Simulation summary

HSE06 gives Bi3MgCa2Rb3 (Cmme) a theoretical band gap of 1.24 eV.

evGW0 from PBE predicts that PdSeS (P21) has a least direct gap by evGW0 of 1.28 eV. As measured, PdSeS (alloy, Pbca) has a band gap of 0.65 eV.

HSE06 gives PbAgO2Cl (Cmcm) a volume of 19.5 Å³ per atom.

PBE predicts that C15 HfZn2 (Fd-3m) has a shear modulus of 59.5 GPa and a Young's modulus of 151 GPa.

r2SCAN+rVV10 predicts that RbTlAu2Br6 (Cm) (no spin) has a volume of 31.9 Å³ per atom.

G0W0@r2SCAN predicts that CaH(NH2) (P212121) has a least direct gap by G0W0 from r2SCAN of 5.82 eV and an excess of the least direct gap over the band gap by G0W0 from r2SCAN of 0.02 eV.

r2SCAN gives LiSO3F (C2/m) a formation energy of -1.92 eV per atom.

DD-RSH-CAM with spin-orbit coupling predicts that KBrF6 (F-43m) has a theoretical excess of the least direct gap over the band gap by DD-RSH-CAM of 0.09 eV.